DFT results

1. TaNbMn4 [F-43m, no. 216]: PBEsol energy of formation -0.22 eV per atom
2. Nd2V2O7 [Fd-3m, no. 227]: PBEsol energy of formation -2.96 eV per atom
3. La2ScAlO6 [P4/mcc]: RPBE (remark: doubtful: it includes the strain energy of another functional's geometry) energy of formation -3.33 eV per atom
4. Pb2CGe [P-4m2]: PET-OMAD-S (machine-learned potential) energy of formation 1.02 eV per atom
5. Pb2SnTiO6 [P4/mmm, no. 123]: r²SCAN (remark: doubtful: it includes the strain energy of another functional's geometry) energy of formation -2.11 eV per atom
6. SiGe [P21, no. 4]: r2SCAN+SOC (remark: doubtful: it includes the strain energy of another functional's geometry) energy of formation 0.01 eV per atom
7. LaNbC2 [R-3m, no. 166]: PBEsol energy of formation -0.18 eV per atom
8. AlVC2 [R3m, no. 160]: revPBE energy of formation 0.09 eV per atom
9. BaSr2Zr3O9 [P4/mmm, no. 123]: SevenNet-l3i5 (machine-learned potential) energy of formation -3.20 eV per atom
10. Sr2RuO2S2 [Imm2, no. 44]: r²SCAN (remark: doubtful: it includes the strain energy of another functional's geometry) energy of formation -1.75 eV per atom
11. In2GaAs3 [Imm2, no. 44]: LDA energy of formation -0.23 eV per atom
12. WGa4 [Immm, no. 71]: PBEsol (remark: doubtful: it includes the strain energy of another functional's geometry) energy of formation 0.23 eV per atom
13. AgPt7 [Fm-3m]: PBEsol energy of formation -0.01 eV per atom
14. CaMg2Bi2 [P-3m1]: PBE (remark: doubtful: it includes the strain energy of another functional's geometry) energy of formation -0.55 eV per atom
15. WPtSi [Pnma]: PBE+rVV10L (remark: doubtful: it includes the strain energy of another functional's geometry) energy of formation -0.29 eV per atom
16. TiNbO4 [Pmma, no. 51]: SCAN (remark: doubtful: it includes the strain energy of another functional's geometry) energy of formation -2.98 eV per atom
17. PtReSe4 [P3m1, no. 156]: PBEsol (remark: doubtful: it includes the strain energy of another functional's geometry) energy of formation -0.07 eV per atom
18. PbFe2HfO6 [R3]: PW91 (remark: doubtful: it includes the strain energy of another functional's geometry) energy of formation -1.96 eV per atom
19. Ru2Fe2Al3C2 [P4/mmm, no. 123]: PBE energy of formation -0.06 eV per atom
20. ZrTiN2 [P-6m2, no. 187]: rSCAN (remark: doubtful: it includes the strain energy of another functional's geometry) energy of formation -1.86 eV per atom
21. Cu2PbZrTe4 [Pm, no. 6]: PET-OMat-S (machine-learned potential) energy of formation -0.40 eV per atom
22. lithium metatantalate [R-3c, no. 167]: LDA (remark: doubtful: it includes the strain energy of another functional's geometry) energy of formation -3.01 eV per atom [measured: LiTaO3 (rhombohedral, R3c): formation enthalpy -1416 kJ/mol (powder, 298 K, oxide melt solution calorimetry with thermochemical cycle)]
23. CsKOs4O12 [I-4m2, no. 119]: SevenNet-0 (machine-learned potential) (remark: doubtful) energy of formation -1.23 eV per atom
24. rutile MoO2 [P42/mnm]: PBEsol (remark: doubtful: it includes the strain energy of another functional's geometry) energy of formation -1.98 eV per atom [measured: formation enthalpy -130 kcal/mol (tetragonal, TiO2 type, 298 K)]